Calculated properties

formula & space group & system & method & remark & result & measured \\
\hline
Cu$_5$Ni & C2/m, No. 12 & (010) surface, film thickness 7.5 Å & PET-OMat-S (machine-learned potential) & - & surface energy per unit area 1.75 J/m^2 & - \\
InS & C2/m, No. 12 & two-dimensional (2D) nanosheet, 2 layers thick & PBEsol+D3(BJ) & - & valence band maximum below the vacuum level 5.77 eV & - \\
O$_4$SiW & Cmmm, No. 65 & (100) surface, film thickness 6.4 Å & DFT-r2SCAN & - & electron affinity (EA) 4.74 eV & - \\
antifluorite Li$_2$S & Fm-3m, No. 225 & (111) surface, film thickness 9.9 Å & TPSS & - & electron affinity (EA) 0.95 eV & - \\
ordered MoS$_{1.5}$Se$_{0.5}$ & C2/m, No. 12 & two-dimensional (2D) nanosheet, 2 layers thick & HSE06@PBE & - & electron affinity (EA) 4.05 eV & - \\
Ba2ZrTiO6 & Fm-3m & - & DFT-PBE & - & theoretical widest DOS gap near the Fermi level E$_F$ 2.419 eV; theoretical highest occupied to lowest unoccupied eigenvalue gap 2.419 eV & Ba2ZrTiO6 (alloy, Pm-3m): band gap 3.3 eV (diffuse reflectance) \\
ClLa$_5$Pb$_3$ & P6$_3$/mcm, No. 193 & - & DFT-r2SCAN & - & unit-cell edge length a 9.749 Å; unit-cell edge length c 6.969 Å & - \\
LaHg2 & P6/mmm & neutral O interstitial, under -1% of biaxial strain in the (0001) plane, 36-atom cell & DFT-PBEsol & - & largest displacement of a host atom 0.668 Å & - \\
ordered W$_{0.5}$Mo$_{0.5}$Se$_2$ & Pmmn, No. 59 & two-dimensional (2D) nanosheet, 2 layers thick & HSE06+D3(BJ)-ATM & - & electron affinity (EA) 3.71 eV & - \\
TaW & C2/m & (100) surface, 6.4 Å film & PW91 & - & N(E) within ~0.2 eV of E$_F$ 1.167 states/eV per atom & - \\
GeHfO$_4$ & Cmmm, No. 65 & (100) surface, film thickness 9.7 Å & DFT (LDA) & - & electron affinity (EA) 7.25 eV & - \\
AlN$_4$Sc$_2$Y & P2/m, No. 10 & - & DFT-PBEsol & - & E$_f$ -1.68 eV per atom & - \\
B$_2$CTe & P3m1, No. 156 & two-dimensional (2D) nanosheet, 2 layers thick & vdW-DF2 & doubtful & WF 2.74 eV & - \\
TiTaCN & R3m & F substituting for C, 1 in 7 & SevenNet-0 (machine-learned potential) & - & energy of substitution -1.41 eV & - \\
Ti & - & slab cut parallel to the (11-20) plane, ca. 7 Å thick, outermost titanium exchanged for nickel & optB86b-vdW & - & N(E) within ~0.2 eV of E$_F$ 1.009 states/eV per atom & - \\
Cd2HgS2Se & P3m1 & - & PET-OMat-S (machine-learned potential) & - & bulk modulus 49 GPa & - \\
AsBeLi & P4/nmm, No. 129 & (100) surface, film thickness 7.5 Å & AM05 & doubtful: it includes the strain energy of another functional's geometry & surface energy per unit area 0.82 J/m^2 & - \\
C$_6$Ge$_5$Si & P31m, No. 157 & (10-10) surface, film thickness 9.5 Å & rVV10 & doubtful: it includes the strain energy of another functional's geometry & surface energy per unit area 0.83 J/m^2 & - \\
ordered Mg$_{0.5}$Zn$_{0.5}$O & P4/mmm, No. 123 & (110) surface, film thickness 6.4 Å & PBE+D3 & - & valence band maximum below the vacuum level 4.59 eV & - \\
In2CO & R3m & neutral C vacancy, 28-atom cell & vdW-DF-cx & - & N(E) within ~0.4 eV of E$_F$ 0.154 states/eV per atom & - \\
Ge$_2$N$_4$Si & Imma, No. 74 & neutral missing germanium atom (VGe) (4-fold site), supercell of 28 atoms & DFT (LDA) & - & total spin moment per cell 0.006 μB; maximum site-projected spin moment 0.001 μB & - \\
Cu3TaSe2S2 & Cmm2 & - & DFT-PBE & - & energy of mixing ΔE$_{mix}$ (reference states: Cu$_3$TaS$_4$ and Cu$_3$TaSe$_4$, both in space group P-43m) -3.064 meV atom⁻¹ & - \\
anatase-type O$_2$Zr & I4$_1$/amd, No. 141 & (110) surface, film thickness 5.7 Å & DFT-PBEsol & - & nearest-neighbor distance averaged over all atoms 1.954 Å; slab thickness d between the centres of the outermost atoms 4.577 Å; minimum interatomic distance 1.930 Å & - \\
Co$_7$Si$_6$Zr$_4$ & Im-3m, No. 229 & - & DFT-PBEsol & - & unit-cell edge length a 7.657 Å & - \\